{"compound": "ErPdBi", "space_group": "F-43m", "method": "GGA-PBEsol", "cell volume per atom [Å3/atom]": 24.4}
{"compound": "Ga4 In2 S1 Se2 Te3", "space_group": "Cm", "method": "rev-vdW-DF2", "cell volume per atom [Å3/atom]": 29.3}
{"compound": "vanadium boride V3B4", "space_group": "Immm", "method": "MACE-MPA-0 (machine-learned potential)", "cell volume per atom [Å3/atom]": 8.6, "measured": "volume 8.52 Å³/atom (diffraction)"}
{"compound": "lanthanum copper hafnium nitride LaCuHf2N4", "space_group": "Cmcm", "method": "HISS", "cell volume per atom [Å3/atom]": 12.6}
{"compound": "LuScB2O6", "space_group": "R-3", "method": "PET-OMat-S (machine-learned potential)", "cell volume per atom [Å3/atom]": 10.8}
{"compound": "CrAl2 intermetallic", "space_group": "I41/amd", "method": "GGA-PBEsol", "cell volume per atom [Å3/atom]": 14.1}
{"compound": "MgRhCuSn", "space_group": "F-43m", "method": "GGA-PBEsol", "cell volume per atom [Å3/atom]": 15.5}
{"compound": "gold chromium telluride AuCrTe2", "space_group": "R-3m", "method": "r²SCAN", "cell volume per atom [Å3/atom]": 28.4}
{"compound": "In8Sn intermetallic", "space_group": "I4/mmm", "method": "PET-OMAD-S (machine-learned potential)", "remark": "doubtful: it relaxed to a cell whose proportions differ from the given one's by over 8%", "cell volume per atom [Å3/atom]": 25.8}
{"compound": "zirconium palladium germanide ZrPdGe", "space_group": "P21/m", "method": "r²SCAN", "cell volume per atom [Å3/atom]": 17.1}
{"compound": "tungsten chromium oxide WCrO4", "space_group": "Cmmm", "method": "r²SCAN", "remark": "not the ground state", "cell volume per atom [Å3/atom]": 10.5}
{"compound": "Ba2 Ni1 O6 Sb1", "space_group": "Fm-3m", "method": "optB88-vdW", "cell volume per atom [Å3/atom]": 13.6}
{"compound": "Pt4 S1 Se3", "space_group": "Pm-3m", "method": "SevenNet-l3i5 (machine-learned potential)", "cell volume per atom [Å3/atom]": 18.1}
{"compound": "Br6 Ge1 Pb2", "space_group": "P-31m", "method": "r2SCAN+rVV10", "cell volume per atom [Å3/atom]": 33.3}
{"compound": "Ti5Rh4Pt", "space_group": "P4/mmm", "method": "GGA-PBEsol", "cell volume per atom [Å3/atom]": 14.6}
{"compound": "Pd7CuAu intermetallic", "space_group": "Cm", "method": "HSE", "cell volume per atom [Å3/atom]": 14.9}
{"compound": "Hf3Sc3Ru4Ga2 intermetallic", "space_group": "I4/mmm", "method": "r²SCAN", "cell volume per atom [Å3/atom]": 17.2}
{"compound": "Pd3Rh4PtAg4", "space_group": "Cm", "method": "HSE", "cell volume per atom [Å3/atom]": 15.3}
{"compound": "zirconium nickel boride ZrNiB4", "space_group": "Cmmm", "method": "PET-OMat-S (machine-learned potential)", "cell volume per atom [Å3/atom]": 8.9}
{"compound": "BeZnS2", "space_group": "Cm", "method": "CHGNet 0.3.0+D3(BJ) (machine-learned potential)", "cell volume per atom [Å3/atom]": 16.7}
{"compound": "zirconium titanium vanadium nitride Zr3TiVN5", "space_group": "Imm2", "method": "GGA-PBEsol", "remark": "not the ground state", "cell volume per atom [Å3/atom]": 10.8}
{"compound": "Al2 Ga3 N2 P3", "space_group": "I-4m2", "method": "r²SCAN", "cell volume per atom [Å3/atom]": 16.0}
{"compound": "cobalt zirconium titanium germanide Co2ZrTi2Ge4", "space_group": "C2/m", "method": "PET-OMat-S (machine-learned potential)", "cell volume per atom [Å3/atom]": 15.3}
{"compound": "V4Al5 intermetallic", "space_group": "I4/mmm", "method": "vdW-DF2", "cell volume per atom [Å3/atom]": 14.9}